Computed values

crystal & symmetry & functional & RI & optical birefringence & experiment \\
\hline
triclinic Na$_{2}$C$_{2}$O$_{4}$ & P-1 & HSE06, of the electrons alone, at long wavelengths & 1.472 & 0.197 & Na2C2O4 (P21/c): refractive index 1.524 (at 589 nm, middle principal value) \\
orthorhombic Y$_{3}$AlO$_{6}$ & Cmc2$_{1}$ & HSE06, of the electrons alone, at long wavelengths & 1.876 & 0.019 & - \\
orthorhombic NaBiTi$_{2}$O$_{6}$ & Cmc2$_{1}$ & r²SCAN, of the electrons alone, at long wavelengths & 2.309 & 0.080 & NaBiTi2O6 (alloy, R3c): refractive index 2.321 (film, transmission fringes) \\
GeCl4 & P21/c & r²SCAN, of the electrons alone & 1.611 & 0.010 & - \\
orthorhombic Rb$_{2}$NaGaAs$_{2}$ & Ibam & r²SCAN, of the electrons alone, at long wavelengths & 2.539 & 0.430 & - \\
triclinic ordered Se$_{4}$I$_{0.5}$Br$_{0.5}$ & P1 & r²SCAN, of the electrons alone, at long wavelengths & 2.822 & 0.696 & - \\
rhombohedral CdZrF$_{6}$ & R-3 & r²SCAN+U, of the electrons alone & 1.459 & 0.009 & - \\
SrCrF4 & I4/mcm & PBE+U, of the electrons alone & 1.544 & 0.001 & - \\
monoclinic C$_{5}$H$_{7}$S$_{2}$Cl & P2$_{1}$/m & r²SCAN, of the electrons alone, at long wavelengths & 1.851 & 0.451 & - \\